Calculated properties

According to DFT (PBEsol), the monoclinic disilver telluride (010) surface (8.8 Å film) (remark: doubtful) has a work function φ of 4.70 eV.
According to PBE+D3(BJ), a sheet of 3R-WS2 (R3m) (2 layers) has a cleavage energy E_cl of 0.57 J m-2.
In experiments on MgZnO2 (alloy, P63mc), the band gap is 4.5 eV (film). According to DFT (PBE), the MgZnO2 (11-20) surface (No. 156) (8.2 Å film) has a theoretical direct band gap of 2.084 eV.
According to DFT (PBEsol), the FeRh2Ni (11-20) surface (No. 187) (3.9 Å film) (remark: doubtful) has an average nearest-neighbor distance ⟨d_NN⟩ of 2.317 angstrom, a slab thickness d between the centres of the outermost atoms of 2.477 angstrom and a smallest interatomic separation of 1.987 angstrom.
At the DFT (PBEsol) level, a Cr atom occupying a Fe lattice site (Cr(Fe)) in cadmium iron oxide (CdFe2O4) (No. 141) (1 in 8) shows a unit-cell edge length a of 6.060 angstrom, a length of lattice vector c of 8.805 angstrom, a mean distance between the dopant and its 6 nearest neighbours of 1.967 angstrom and a ΔV_atom/V_atom of -0.263 %.
According to DFT (PBE), the ZrTi2 (10-10) surface (No. 191) (16.1 Å film) has a work function φ of 3.54 eV.
At the DFT (PBE) level, the WNbO4 (010) surface (No. 65) (14.1 Å film) shows a work function φ of 4.89 eV.
At the rSCAN level, neutral interstitial Ta (Ta(i)) in Li2BaTa2O7 (No. 139) (24-atom cell, from the pure elements) (remark: doubtful: it includes the strain energy of another functional's geometry) shows a formation energy of 3.08 eV.
At the DFT (PBE) level, the (110) surface of FeCu3 (P4/mmm) (7.2 Å film) shows an average nearest-neighbor distance ⟨d_NN⟩ of 2.502 angstrom, a slab thickness d between the centres of the outermost atoms of 5.392 angstrom and a smallest interatomic separation of 2.437 angstrom.
According to DFT-LDA, a neutral vacancy on the Sb sublattice (V(Sb)) in a sheet of Sb2Se2Te (35-atom cell) (remark: doubtful) has a work function φ of 5.80 eV.
According to r2SCAN+rVV10, W4S5Te3 (No. 156) (remark: doubtful: it includes the strain energy of another functional's geometry) has an E_form of -0.56 eV/atom.
At the SevenNet-l3i5 (machine-learned potential) level, a neutral Sc-on-Ga antisite (site 1 of 6) in ScAlGa6O12 (P1) (40-atom cell, from the pure elements) shows a formation energy of -4.18 eV.
According to WC, a Cl atom occupying a N lattice site (Cl(N)) in Zr3CN2 (No. 139) (1 in 10) has a DOS near E_F (about ±0.4 eV) of 0.268 states/eV per atom.
At the AM05 level, the (001) surface of Hf3C2N (I4/mmm) (13.7 Å film) shows a work function φ of 3.01 eV.
According to DFT-LDA, a Zn atom occupying an Al lattice site (Zn(Al)) in CuAlGe2P4 (No. 82) (1 in 4) (remark: doubtful: it includes the strain energy of another functional's geometry) has a substitutional energy of 0.96 eV.
According to DFT (PBEsol), the LiBiSeTe (100) surface (No. 31) (4.5 Å film) has an E_vac − E_CBM of 3.66 eV.
According to r2SCAN meta-GGA, the (010) surface of SnSi2N4 (P21/m) (6.1 Å film) has an average nearest-neighbor distance ⟨d_NN⟩ of 1.716 angstrom, a slab thickness d between the centres of the outermost atoms of 5.096 angstrom and a smallest interatomic separation of 1.606 angstrom.
At the DFT-LDA level, the (110) surface of zinc-blende ZnS (F-43m) (9.5 Å film) (remark: doubtful: it includes the strain energy of another functional's geometry) shows a surface energy of 0.66 J m-2.
According to DFT (PBEsol), the TiRu2 (001) surface (No. 141) (5.9 Å film) has a surface energy of 2.64 J m-2.
According to DFT (PBE), the VTiO4 (010) surface (No. 65) (6.5 Å film) has an E_vac − E_CBM of 5.32 eV.
According to DFT (PBEsol), a thin (001)-oriented layer of Pt2GeSi (about 7 Å thick (on the ordered crystal's own axes)) has a unit-cell edge length a of 5.679 angstrom, a cell parameter along the b axis of 6.005 angstrom, an average nearest-neighbor distance ⟨d_NN⟩ of 2.396 angstrom and a separation of the outermost nuclei along the surface normal of 5.827 angstrom.
According to r2SCAN+D3(BJ), the (010) surface of cotunnite-type CaH2 (Pnma) (7.1 Å film) (remark: doubtful: it includes the strain energy of another functional's geometry) has a surface energy of 0.88 J m-2.
According to PBE+D3(BJ), NbTaO4 (Cm) has a unit-cell edge length a of 9.906 angstrom, a cell parameter along the b axis of 2.938 angstrom, a length of lattice vector c of 5.174 angstrom, a D_calc of 7.567 g/cm^3, an average nearest-neighbor distance ⟨d_NN⟩ of 2.028 angstrom and a cell angle beta (conventional cell) of 100.1 degrees.
At the DFT (PBE) level, the wurtzite cadmium(II) telluride (11-20) surface (No. 186) (4.7 Å film) shows an average nearest-neighbor distance ⟨d_NN⟩ of 2.785 angstrom, a slab thickness d between the centres of the outermost atoms of 2.814 angstrom and a smallest interatomic separation of 2.785 angstrom.